crystal; symmetry; case; functional; volume [A^3/atom]; observed
As2Ge2Te5; P-3m1, #164; biaxial ε∥ = +2.4%, (0001) plane; DFT-LDA; 26.5; -
Ga4AlPAs4; R3m; -2% biaxial strain in the (0001) plane; GGA-PBEsol; 21.5; -
WC-type niobium nitride; P-6m2, #187; -; DFT-LDA; 10.5; volume 10.44 Å³/atom (diffraction)
Ge2N4Si; P21/m, #11; -; PET-OMAD-S (machine-learned potential); 11.7; -
strontium hafnium nickel antimonide (SrHfNi2Sb2); R3m, #160; [1-100] axis strained uniaxially by +1%; GGA-PBEsol; 21.5; -
barium tin titanium oxide (Ba2SnTiO6); P4/mmm, #123; -; PET-OMat-S (machine-learned potential); 13.9; -
ruthenium cobalt platinum silicide (RuCoPtSi6); Imm2, #44; biaxial ε∥ = +0.5%, (100) plane; GGA-PBE; 14.8; -
Y-Li compound YLi3; Fm-3m, #225; -; GGA-PBEsol; 22.7; -
lead zirconium titanium oxide (Pb3ZrTi2O9); Pm, #6; [010] axis strained uniaxially by -1%; MACE-MPA-0+D3(BJ) (machine-learned potential); 13.6; -
zinc blende zirconium carbide; F-43m, #216; -; r2SCAN+rVV10; 16.4; ZrC (Fm-3m): volume 12.98 Å³/atom (298 K, diffraction)
strontium titanium tin oxide (Sr2TiSnO6); I4/m, #87; [100] axis strained uniaxially by -1.6%; GGA-PBEsol; 12.4; -
Ge2PbSi; P3m1, #156; biaxial ε∥ = +1.6%, (0001) plane; PET-OMAD-S (machine-learned potential); 26.6; -
copper cadmium oxide (Cu2CdO4); Fd-3m, #227; -; SevenNet-0 (machine-learned potential); 11.8; -
ordered W0.5Mo0.5Se2; Pmma, #51; biaxial ε∥ = -0.5%, (001) plane; GFN1-xTB (tight binding); 19.2; -
AlAs2Br2V; I-4m2, #119; biaxial ε∥ = +1%, (001) plane; MACE-MPA-0 (machine-learned potential); 23.4; -
indium scandium nitride (InSc2N3); P-3m1, #164; -; GGA-PBE; 12.1; -
TiO2; P6222; -; GGA-PBEsol; 19.7; TiO2 (P42/mnm): volume 10.41 Å³/atom (diffraction)
HfTi3O8; C2/m; +2% biaxial strain in the (100) plane; GFN1-xTB (tight binding); 9.9; -
magnesium zinc oxide (Mg5Zn2O7); I4/mmm, #139; -; SevenNet-l3i5 (machine-learned potential); 9.8; -
cubic SrTiO3; Pm-3m; -; r²SCAN; 12.0; volume 11.85 Å³/atom (diffraction)
S2Sn3Te; P-3m1, #164; -; r²SCAN; 26.9; -
CdCl2-type CoCl2; R-3m; -1.6% uniaxial strain along [11-20]; rVV10; 20.7; unstrained CoCl2 (R-3m): volume 21.09 Å³/atom (diffraction)
indium gallium aluminum phosphide (InGaAl2P4); R3m, #160; biaxial ε∥ = +0.75%, (10-10) plane; MACE-MPA-0 (machine-learned potential); 22.4; -
hafnium zirconium titanium oxide (HfZrTi2O8); Pm, #6; -; GGA-PBE; 19.1; -